DFT results

Measurements on MnO2 (P42/mnm) find an ordered moment of 2.34 μB (rutile, for Mn, neutron scattering).
Q: What does r²SCAN+rVV10 give for β-MnO2 (P42/mnm)?
A: The density of states N(E) averaged over approximately EF ± 0.4 eV is 0.058 states/eV per atom and the maximum site-projected spin moment is 2.699 μB.